Crystal	Symmetry	System	Functional	Remark	Result	experiment
Rb3TaO8	I-42m	-	GGA-PBEsol	-	cell length a 7.063 Å; c 7.962 Å; ρ_calc 4.727 g/cm^3; average nearest-neighbor distance 1.868 Å	a = 7.063 Å (powder X-ray diffraction)
hexagonal SrCa2Br6	No. 189	-	HSE	-	cell length a 7.914 Å; c 4.765 Å; ρ_calc 4.158 g/cm^3; average nearest-neighbor distance 3.056 Å	-
triclinic Bi5SbWO12	No. 1	+1.5% equibiaxial strain in (010)	r²SCAN	-	cell length a 6.851 Å; lattice constant b 6.726 Å; c 6.983 Å; ρ_calc 8.516 g/cm^3; average nearest-neighbor distance 2.033 Å; minimum first-shell coordination distance d_min of Bi 2.117 Å	-
ZrTiNbN3	Imm2	-	GGA-PBEsol	-	cell length a 3.090 Å; lattice constant b 4.393 Å; c 9.334 Å; ρ_calc 7.183 g/cm^3; average nearest-neighbor distance 2.156 Å	-
AlBP2	R3m	-	r²SCAN	-	cell length a 3.525 Å; c 17.83 Å; ρ_calc 2.589 g/cm^3; average nearest-neighbor distance 2.083 Å; minimum first-shell coordination distance d_min of Al 2.262 Å; longest Al–neighbour distance in the first coordination sphere 2.367 Å	-
rhombohedral GeSi8C	No. 160	-	r²SCAN	-	cell length a 3.728 Å; c 45.93 Å; ρ_calc 2.787 g/cm^3; average nearest-neighbor distance 2.225 Å; minimum first-shell coordination distance d_min of C 1.912 Å; longest C–neighbour distance in the first coordination sphere 1.912 Å	-
tetragonal AuKC2	No. 123	-	r²SCAN	-	cell length a 4.252 Å; c 5.193 Å; ρ_calc 4.600 g/cm^3; average nearest-neighbor distance 1.881 Å; average distance between K and its 8 nearest neighbours 3.070 Å	-
cubic AgLa5S8	No. 216	-	r²SCAN	-	cell length a 11.94 Å; ρ_calc 4.135 g/cm^3; average nearest-neighbor distance 2.779 Å; average distance between La and its 4 nearest neighbours 2.859 Å	-
orthorhombic AuPd4Fe	No. 47	-	r²SCAN	-	cell length a 2.792 Å; lattice constant b 3.829 Å; c 8.415 Å; ρ_calc 12.52 g/cm^3; average nearest-neighbor distance 2.699 Å; average distance between Fe and its 12 nearest neighbours 2.725 Å	-
monoclinic LiO8	No. 5	-1.6% equibiaxial strain in (001)	r²SCAN	-	cell length a 7.600 Å; lattice constant b 5.916 Å; c 4.978 Å; ρ_calc 2.524 g/cm^3; strain along the (001) plane normal 0.398 %	-
cubic Ir3Cr	No. 221	+1% uniaxial deformation along [111]	r²SCAN	-	cell length a 3.815 Å; ρ_calc 18.80 g/cm^3; average nearest-neighbor distance 2.687 Å; minimum first-shell coordination distance d_min of Cr 2.687 Å; longest Cr–neighbour distance in the first coordination sphere 2.708 Å; average transverse strain -0.157 %	unstrained Ir3Cr (α', ordered Cu3Au type, Pm-3m): a = 3.801 Å
InB3N4	Cm	+1% biaxial strain in the (001) plane	r²SCAN	-	cell length a 9.572 Å; lattice constant b 2.680 Å; c 5.689 Å; ρ_calc 4.799 g/cm^3; average nearest-neighbor distance 1.574 Å; minimum first-shell coordination distance d_min of N 1.469 Å	-
RuIn3	P42/mnm	+2% biaxial strain in the (110) plane	r²SCAN	-	cell length a 7.048 Å; c 7.445 Å; ρ_calc 8.007 g/cm^3; average nearest-neighbor distance 2.689 Å; minimum first-shell coordination distance d_min of Ru 2.628 Å; longest Ru–neighbour distance in the first coordination sphere 3.166 Å	unstrained RuIn3 (P42/mnm): a = 7.003, c = 7.247 Å (diffraction)
Ti3Zn2Ga	P4/mmm	-	r²SCAN	-	cell length a 2.813 Å; c 11.56 Å; ρ_calc 6.244 g/cm^3; average nearest-neighbor distance 2.766 Å	-
delafossite InAgO2	-	-	HSE	-	cell length a 3.296 Å; c 18.89 Å; ρ_calc 7.141 g/cm^3; average nearest-neighbor distance 2.107 Å; minimum first-shell coordination distance d_min of In 2.181 Å; longest In–neighbour distance in the first coordination sphere 2.181 Å	a = 3.276, c = 18.875 Å (3-layer polytype, powder X-ray diffraction)
chalcopyrite ZnSiAs2	-	at 2 GPa	r²SCAN	-	cell length a 5.560 Å; c 10.84 Å; ρ_calc 4.823 g/cm^3; average nearest-neighbor distance 2.368 Å; minimum first-shell coordination distance d_min of Si 2.348 Å; longest Si–neighbour distance in the first coordination sphere 2.348 Å	ZnSiAs2 (I-42d) at ambient pressure: a = 5.61, c = 10.88 Å; ZnSiAs2 (chalcopyrite, I-42d) at ambient pressure: density = 4.7 g/cm³
tetragonal RuSrBa2O6	No. 87	-1.5% equibiaxial strain in (001)	r²SCAN	not the ground state	cell length a 5.887 Å; c 8.787 Å; ρ_calc 6.099 g/cm^3; average nearest-neighbor distance 2.124 Å; minimum first-shell coordination distance d_min of Ru 1.891 Å; longest Ru–neighbour distance in the first coordination sphere 1.966 Å	-
orthorhombic Al3InP2SbAs	No. 38	-	r²SCAN	-	cell length a 4.083 Å; lattice constant b 8.247 Å; c 11.60 Å; ρ_calc 3.865 g/cm^3; average nearest-neighbor distance 2.470 Å; minimum first-shell coordination distance d_min of In 2.534 Å	-
monoclinic YHOSe	No. 11	-	r²SCAN	-	cell length a 5.706 Å; lattice constant b 4.007 Å; c 6.441 Å; ρ_calc 4.575 g/cm^3; average nearest-neighbor distance 1.771 Å; conventional unit cell angle β 114.3 °	-
hexagonal SnTi2	No. 194	+1.5% equibiaxial strain in (0001)	r²SCAN	-	cell length a 4.801 Å; c 5.593 Å; ρ_calc 6.380 g/cm^3; average nearest-neighbor distance 2.780 Å; minimum first-shell coordination distance d_min of Ti 2.772 Å; longest Ti–neighbour distance in the first coordination sphere 3.104 Å	unstrained SnTi2 (hP6, P63/mmc): a = 4.65 Å
rhombohedral Cu2CaSi	No. 166	-	r²SCAN	-	cell length a 4.084 Å; c 14.83 Å; ρ_calc 4.541 g/cm^3; average nearest-neighbor distance 2.509 Å	-
CaYCu2Ge2	P-3m1	-	GGA-PBEsol	-	cell length a 4.202 Å; c 7.449 Å; ρ_calc 5.850 g/cm^3; average nearest-neighbor distance 2.636 Å	-
orthorhombic Mg2BaO3	No. 71	+0.8% equibiaxial strain in (100)	r²SCAN	-	cell length a 3.567 Å; lattice constant b 4.197 Å; c 10.64 Å; ρ_calc 4.876 g/cm^3; average nearest-neighbor distance 2.157 Å; minimum first-shell coordination distance d_min of Ba 2.754 Å	-
1T-TiSe2	-	-	r2SCAN+D3(BJ)	-	cell length a 3.531 Å; c 6.055 Å; ρ_calc 5.226 g/cm^3; average nearest-neighbor distance 2.545 Å; average distance between Se and its 3 nearest neighbours 2.545 Å	a = 3.535 Å (CdI2 type), density = 5.26 g/cm³ (hexagonal)